Task: estimate the r2SCAN+D4 result for rock-salt ZrC in Fm-3m.
Answer: volume 13.0 Å³ per atom
Experimentally, ZrC (Fm-3m) has a volume of 12.98 Å³/atom (298 K, diffraction).